{"formula": "InAlTe2", "sg": "R-3m", "xc": "PBE", "remark": "without LO-TO splitting", "ω_max(Γ) [cm⁻¹]": 258}
{"formula": "K2Ge2Se5", "sg": "P21/m", "case": "+6.75% shear strain between [001] and [010]", "xc": "PBE", "effective mass of electrons [m_0]": 0.37}
{"formula": "MgCd3Zn4O8", "sg": "P3m1", "case": "-0.5% uniaxial strain along [0001]", "xc": "PBE", "atomic volume [Å³/atom]": 14.0}
{"formula": "BaTiSe3", "sg": "Amm2", "xc": "PBEsol", "density [g/cm^3]": 5.550, "⟨dNN⟩ [Å]": 2.613, "a-axis lattice constant [Å]": 4.957, "unit-cell parameter b [Å]": 7.080, "c [Å]": 7.197, "Se-site bond distance averaged over the first neighbor shell [Å]": 2.449}
{"formula": "GeSb2Se4", "case": "isolated sheet, -1% uniaxial strain in its plane, at right angles to a shortest lattice vector", "xc": "PBE", "remark": "doubtful", "electron affinity [eV]": 4.69}
{"formula": "GaAlO3", "sg": "R-3", "case": "+2.4% biaxial strain in the (10-10) plane", "xc": "HSE06@PBE", "calculated energy band gap [eV]": 5.01, "expt.": "GaAlO3 (alloy, R-3c): band gap = 6.45 eV (film, XPS energy-loss onset)"}
{"formula": "Cr2AsBr2I", "sg": "Pmm2", "xc": "rev-vdW-DF2", "atomic volume [Å³/atom]": 25.0}
{"formula": "WMoGe2Si2", "sg": "C2/m", "xc": "PBEsol", "calculated energy band gap [eV]": 0.00}
{"formula": "Cu2CdSnO4", "sg": "C2/m", "xc": "PBEsol", "atomic volume [Å³/atom]": 13.9}
{"formula": "molybdomenite (PbSeO3)", "case": "+1.6% biaxial strain in the (001) plane", "xc": "rVV10", "remark": "without LO-TO splitting", "ω_max(Γ) [cm⁻¹]": 720}
{"formula": "GaIn2NAs2", "sg": "I-4m2", "xc": "PBE", "K0 [GPa]": 69}
{"formula": "antifluorite Mg2Sn", "case": "on the lattice of Mg2Pb", "xc": "MACE-MPA-0 (machine-learned potential)", "vL (polycrystal) [km/s]": 4.001, "polycrystalline transverse sound velocity [km/s]": 2.278, "θD from the mean sound velocity [K]": 249.6, "expt.": "unstrained Mg2Sn (Fm-3m): Debye temperature = 240 K"}
{"formula": "AgMnO2", "sg": "Cmcm", "case": "+3% biaxial strain in the (001) plane", "xc": "PBEsol", "remark": "doubtful", "DOS near EF (about ±0.2 eV) [states/eV per atom]": 0.142, "spin polarization near EF [%]": 92.52, "energy difference ΔE with respect to the unstrained lattice [meV atom⁻¹]": 12.14}
{"formula": "Eu2CdZn", "sg": "P4/mmm", "case": "at 2 GPa", "xc": "RPBE", "remark": "doubtful", "DOS near EF (about ±0.2 eV) [states/eV per atom]": 0.582, "average Fermi velocity [10⁵ m/s]": 5.350, "spin polarization near EF [%]": -1.24}
{"formula": "Ti3AlC", "sg": "Pm-3m", "xc": "LDA", "DOS near EF (about ±0.2 eV) [states/eV per atom]": 0.610}
{"formula": "LaLuSc2O6", "sg": "R3", "xc": "PW91", "calculated energy band gap [eV]": 4.07}